Simulation summary

Cu2Al2Se3Te in C2, Br substituting for Se (site 2 of 2), 1 in 12 by GGA-PBEsol -> calculated widest band gap in the vicinity of the Fermi level 0.674 eV, calculated E$_{LUMO}$ − E$_{HOMO}$ 0.000 eV
Ga2SiSe in I-42d, (110) surface, 10.0 Å film by r2SCAN meta-GGA -> calculated energy band gap 0.99 eV
Ti2Ir9Ni in P4/mmm, neutral H interstitial, 48-atom cell by HSE06 hybrid DFT -> DOS near E$_F$ (about ±0.4 eV) 0.613 states/eV per atom
reidite (zirconium orthosilicate) in No. 88, $\mathrm{Ti_{Zr}}$, 1-in-4 replacement by r²SCAN+D3(BJ) -> substitution energy 2.48 eV
La$_3$ScPd$_{12}$ in No. 123, neutral $\mathrm{v_{Pd}}$ (site 3 of 5), supercell of 32 atoms by r2SCAN meta-GGA -> average outward breathing displacement of the defect's nearest neighbours 0.001 Å, maximum host-atom displacement 0.044 Å
Heusler-type trimanganese silicide by GGA-PBEsol (remark: doubtful) -> DOS near E$_F$ (about ±0.4 eV) 0.946 states/eV per atom, spin polarization near E$_F$ 67.00 %, largest local magnetic moment (spin contribution) 2.192 Bohr magnetons [expt.: ordered moment 1.72 μB (for Mn, the larger of two Mn sites' moments, at a low temperature, by neutron diffraction, on a single crystal)]
ordered Ba$_{0.5}$Ca$_{0.5}$AgZn in No. 12, $\mathrm{Sr_{Ca}}$, 1-in-4 replacement by r2SCAN meta-GGA -> DOS near E$_F$ (about ±0.4 eV) 0.648 states/eV per atom
H$_3$CuZnO$_3$Cl in No. 11, neutral $\mathrm{v_{H}}$ (site 1 of 2), supercell of 36 atoms by HSE06 hybrid DFT -> calculated E$_{LUMO}$ − E$_{HOMO}$ 1.337 eV, net magnetic moment of the simulation cell (spin only) 3 Bohr magnetons, largest local magnetic moment (spin contribution) 0.764 Bohr magnetons
Sr$_2$CrN$_3$(001) surface in No. 2, 12.1 Å thick by HISS -> ionisation energy 4.30 eV
InAlBP$_3$(010) surface in No. 44, 7.4 Å thick by GGA-PBEsol -> work function 4.81 eV
BaAlSiF in P4/nmm, neutral Ba vacancy, 32-atom cell by HISS -> calculated E$_{LUMO}$ − E$_{HOMO}$ 0.000 eV
WPt9In2 in P4/mmm, neutral In vacancy, 24-atom cell by GGA-PBEsol -> DOS near E$_F$ (about ±0.4 eV) 0.661 states/eV per atom